MgPt2Ga in Fmmm by GGA-PBEsol → mean atomic volume 14.8 Å3/atom
BaSrScTiO6 in F-43m by GGA-PBEsol → mean atomic volume 13.0 Å3/atom
V2ZnN in P63/mmc by r2SCAN+rVV10 → mean atomic volume 11.4 Å3/atom
Na2LaTcN4 in C2 by PET-OMat-S (machine-learned potential) → mean atomic volume 17.7 Å3/atom
HfMoN2 in Pnma by GGA-PBEsol → mean atomic volume 10.6 Å3/atom
germanium in I4/mmm by GFN1-xTB (tight binding) → mean atomic volume 25.5 Å3/atom; vs measured: Ge (Fd-3m): volume 22.63 Å³/atom (diffraction)
ordered Mo0.25W0.75Pt2 in C2/m by GGA-PBEsol → mean atomic volume 14.9 Å3/atom
PdNi4 in C2/m by SevenNet-l3i5 (machine-learned potential) → mean atomic volume 11.9 Å3/atom
Ga4SiGeSe2 in I-4 by HSE → mean atomic volume 23.7 Å3/atom
Nb8Pt in Fmmm by GGA-PBEsol → mean atomic volume 17.1 Å3/atom
zinc-blende indium antimonide by MACE-MPA-0 (machine-learned potential) → mean atomic volume 36.1 Å3/atom; vs measured: volume 33.85 Å³/atom (diffraction)
Au8Ge in I4/mmm by r²SCAN → mean atomic volume 17.6 Å3/atom
ordered Ta0.5Nb2.5W in I4/mmm by r²SCAN → mean atomic volume 17.4 Å3/atom
Ga3BNP3 in Cm by vdW-DF2 → mean atomic volume 16.9 Å3/atom
Ba2Mg2BiSbH2 in P21/m by GGA-PBEsol → mean atomic volume 24.8 Å3/atom
Sr4Al2Ge2BiAs in Pm by r²SCAN → mean atomic volume 31.7 Å3/atom